r2SCAN meta-GGA predicts that GdNi2Si2 (I4/mmm) has a ΔHf of -0.84 eV/atom.
HSE06 hybrid DFT predicts that InSn2I4Cl (Fmm2) has a theoretical lowest direct bandgap of 2.10 eV.
In the lab, BeAl2O4 (Pnma) shows a volume of 8.14 Å³/atom (diffraction). r2SCAN meta-GGA predicts that BeAl2O4 (P63mc) has an average volume per atom of 8.1 A^3/atom.
HSE06 hybrid DFT gives orthorhombic ZnSiN2 (Pna21) a theoretical band gap of 4.91 eV.
HSE06 hybrid DFT gives CaSnF4 (P4/nmm) a theoretical lowest direct bandgap of 4.53 eV.
r2SCAN meta-GGA gives FeIr3 (Cmmm) a maximum local magnetic moment of 3.26 μB, a saturation magnetic polarisation Js of 0.00 T, a spin polarization ratio at the Fermi energy (absolute value) of 0.0 % and an energetic preference for ferromagnetism over the lowest-lying alternative ordering of -134 meV per magnetic atom.
BEEF-vdW gives ThNiSi2 (Cmcm) a magnetization M of 0.00 μB/atom.
r²SCAN+rVV10 predicts that Ni2PdBr6 (C2/m) has an average volume per atom of 24.0 A^3/atom.
In experiments on CuGaO2 (Pna21), the band gap is 1.47 eV (powder, diffuse reflectance absorption edge). r²SCANh gives beta-CuGaO2 a theoretical band gap of 1.09 eV.
evGW0 predicts that Li3As (P63/mmc) has a theoretical band gap of 1.71 eV.
r2SCAN meta-GGA gives Ba2MnO3 (C2/c) a volumetric mass density of 5.99 g cm⁻³, an energy relative to competing phases of -11 meV per atom and a cohesive energy of 5.19 eV/atom.
r²SCAN+U+rVV10 gives Ba4FeCrO4(CO3)2 (P1) a ΔHf of -2.44 eV/atom.
GGA-PBEsol predicts that RhTe3 (Pnnm) has a ΔHf of -0.34 eV/atom.
constrained RPA (on r²SCAN's bands without spin) predicts that Na2V4O9 (P4/n) (bands: r2scan) has a cRPA Hubbard U for the frontier d bands of 3.3 eV, a cRPA U/W ratio of the frontier d bands of 2.91 and an energy cost of moving an electron between two ions divided by the hopping broadening of its orbitals of 2.87.
r2SCAN meta-GGA predicts that KLaHf2S6 (P-31m) has a volumetric mass density of 3.99 g cm⁻³, an energy relative to competing phases of 48 meV per atom and a cohesive energy of 5.45 eV/atom.
r2SCAN meta-GGA gives Cs2NiSb2 (I4/m) a volumetric mass density of 3.78 g cm⁻³, an energy relative to competing phases of 133 meV per atom, a cohesive energy of 2.58 eV/atom and a Fermi-level density of states of 0.13 per eV per atom.